Simulation summary

MS1 run on PbSi7C2 in Cm finished: density of states within about 0.4 eV of the Fermi level = 0.043 states/eV per atom
r2SCAN-L run on AuPt6Cr in P4/mmm, neutral interstitial H, simulation box of 32 atoms finished: density of states within about 0.4 eV of the Fermi level = 1.055 states/eV per atom, spin polarisation near the Fermi level = 27.03 %, net spin moment of the cell = 10.43 μB, largest spin moment on one atom = 2.659 μB
r2SCAN+rVV10 run on Co2FeAl in Fm-3m finished: density of states within about 0.4 eV of the Fermi level = 0.382 states/eV per atom, spin polarisation near the Fermi level = -3.92 %, largest spin moment on one atom = 2.945 μB; vs measured: CoFe0.5Al0.5 (Pm-3m): ordered moment 2.68 μB (film, 10 nm, for Fe, 300 K, XMCD sum rules)
OFR2 run on LaCu2Ag2Si2 in P2/m finished: density of states within about 0.4 eV of the Fermi level = 0.344 states/eV per atom
HSE06 run on MnAl3 in I4/mmm, Pb substituting for Al (site 1 of 2), 1 in 27 finished: density of states within about 0.4 eV of the Fermi level = 0.338 states/eV per atom, spin polarisation near the Fermi level = -1.34 %, net spin moment of the cell = 27.84 μB, largest spin moment on one atom = 3.619 μB
HSE06 run on Pd2Pt2Ca2P3 in I-4m2, neutral missing P atom (5-fold site), simulation box of 36 atoms finished: density of states within about 0.4 eV of the Fermi level = 0.314 states/eV per atom
LDA run on In6AgZnAu4Y4Ca2 in Imm2 finished: density of states within about 0.4 eV of the Fermi level = 0.402 states/eV per atom
LDA run on HfBaP2 in C2/m finished: density of states within about 0.4 eV of the Fermi level = 0.222 states/eV per atom